orthorhombic BaIn2Pd in Cmcm by r2SCAN+rVV10 => bulk elastic modulus 47 GPa
cubic LuPd3 in Pm-3m by r2SCAN => bulk elastic modulus 149 GPa
triclinic O12Ti3Y4 in P-1 by r2SCAN => bulk elastic modulus 183 GPa
orthorhombic chromium molybdate by r2SCAN+U => bulk elastic modulus 42 GPa; vs experiment: Cr2Mo3O12 (monoclinic P2_1/a (alpha), P21/c): bulk modulus 28.7 GPa (high-pressure synchrotron powder XRD)
Pd2SnAs in P21/c by r2SCAN => bulk elastic modulus 114 GPa
monoclinic Cu2GeSTe3Zn in Cm by r2SCAN => bulk elastic modulus 59 GPa
cubic Cr4GeSe8 in F-43m by r2SCAN => bulk elastic modulus 54 GPa
DyAgIn2 in I4/mmm by r2SCAN => bulk elastic modulus 70 GPa
hexagonal Ba2INi2 in P-6m2 by r2SCAN => bulk elastic modulus 37 GPa
cubic Cl6MgTl4 in Im-3m by r2SCAN+rVV10 => bulk elastic modulus 17 GPa
orthorhombic PrTl2 in Cmmm by r2SCAN => bulk elastic modulus 51 GPa
Ca3MgSi2O8 in Pmc21 by r2SCAN+U => bulk elastic modulus 103 GPa
orthorhombic HoLiPbSe3 in Pnma by r2SCAN+rVV10 => bulk elastic modulus 48 GPa
tetragonal Ag2CaO4 in I4_1/a by r2SCAN => bulk elastic modulus 111 GPa
K2PdC2 in P-3m1 by r2SCAN => bulk elastic modulus 38 GPa
orthorhombic Ca7Ga3N2 in Cmmm by r2SCAN => bulk elastic modulus 49 GPa